crystal & space group & system & expt. & theory & remark & result \\
\hline
germanium & - & - & - & AM05 & - & average DOS within approximately ±0.4 eV of the Fermi level 0.037 states/eV per atom \\
NiAgCu2Al2 & P4mm & 1 + 1 superlattice & - & SCAN & - & average DOS within approximately ±0.4 eV of the Fermi level 0.310 states/eV per atom \\
CaCoO2 & P4/mmm & - & - & PBE & - & average DOS within approximately ±0.4 eV of the Fermi level 0.683 states/eV per atom; spin polarization near EF -72.96 %; highest spin moment of any atom 1.784 μ_B \\
TaMoW6 & R-3m & 1 + 1 superlattice & - & PBE & - & average DOS within approximately ±0.4 eV of the Fermi level 0.444 states/eV per atom; Hill shear modulus 141.1 GPa; VRH Young's modulus 363.4 GPa; elastic stiffness c11 468.7 GPa; elastic stiffness c12 189.0 GPa; elastic stiffness c13 197.8 GPa \\
GeRu4SnZn2 & No. 123 & 3 + 3 superlattice & - & PBEsol & - & average DOS within approximately ±0.4 eV of the Fermi level 0.940 states/eV per atom \\
NbWTa2S3Te3Se2 & P3m1 & 2 + 2 superlattice & - & r2SCAN & - & average DOS within approximately ±0.4 eV of the Fermi level 0.586 states/eV per atom \\
FeMnPb4Se4Te2 & No. 156 & 2 + 2 superlattice & - & WC & - & average DOS within approximately ±0.4 eV of the Fermi level 0.390 states/eV per atom; spin polarization near EF -51.04 %; highest spin moment of any atom 4.531 μ_B \\
HfZrTi2N4 & Cm & 1 + 1 superlattice & - & PBE & - & average DOS within approximately ±0.4 eV of the Fermi level 0.400 states/eV per atom \\
CoNiSSe & No. 187 & 4 + 4 superlattice & - & PBE & - & average DOS within approximately ±0.4 eV of the Fermi level 0.863 states/eV per atom \\
ScTaRuFe & P4mm & - & - & LDA & - & average DOS within approximately ±0.4 eV of the Fermi level 0.458 states/eV per atom \\
MoTaSe2S2 & P3m1 & 4 + 4 superlattice & - & LDA & doubtful & average DOS within approximately ±0.4 eV of the Fermi level 0.369 states/eV per atom \\
RuPtNi2Si2Ge2 & P1 & 2 + 2 superlattice & - & revPBE & - & average DOS within approximately ±0.4 eV of the Fermi level 0.330 states/eV per atom \\
NaCuIn2I8 & P3m1 & 1 + 1 superlattice & - & LDA & - & average DOS within approximately ±0.4 eV of the Fermi level 0.749 states/eV per atom; highest spin moment of any atom 0.000 μ_B \\
Cu & Fm-3m & - & - & PBEsol & - & average DOS within approximately ±0.4 eV of the Fermi level 0.298 states/eV per atom \\
Mo2NbTaW2 & No. 38 & 1 + 1 superlattice & - & PBEsol & - & average DOS within approximately ±0.4 eV of the Fermi level 0.498 states/eV per atom \\
Ge2TaZr & No. 47 & - & - & PW91 & - & average DOS within approximately ±0.4 eV of the Fermi level 0.497 states/eV per atom \\
PbSiSn2 & No. 160 & - & - & LDA & - & average DOS within approximately ±0.4 eV of the Fermi level 0.174 states/eV per atom \\
AgNi2Sn & No. 25 & - & - & PBE & - & average DOS within approximately ±0.4 eV of the Fermi level 0.647 states/eV per atom \\
PdPtBiSn & P-6m2 & 4 + 4 superlattice & - & PBE & doubtful: the k-mesh, or the interpolation on it, may be too coarse & average DOS within approximately ±0.4 eV of the Fermi level 0.474 states/eV per atom \\
MnNiPdPt & No. 47 & - & - & vdW-DF2 & - & average DOS within approximately ±0.4 eV of the Fermi level 0.867 states/eV per atom; spin polarization near EF 0.10 %; highest spin moment of any atom 3.652 μ_B \\
L21 Co2SnTi & - & - & ordered moment 1.03 μB (for Co, Moment per Co) & LDA (VWN) & - & average DOS within approximately ±0.4 eV of the Fermi level 0.677 states/eV per atom; spin polarization near EF -0.01 %; highest spin moment of any atom 0.917 μ_B \\
CMoTi & No. 156 & - & - & PBEsol & - & average DOS within approximately ±0.4 eV of the Fermi level 0.613 states/eV per atom \\
lithium monoboride & No. 194 & - & - & PBEsol & - & average DOS within approximately ±0.4 eV of the Fermi level 0.131 states/eV per atom \\
HfN2Ti2Zr & No. 6 & 1 + 1 superlattice & - & PBEsol & - & average DOS within approximately ±0.4 eV of the Fermi level 0.523 states/eV per atom \\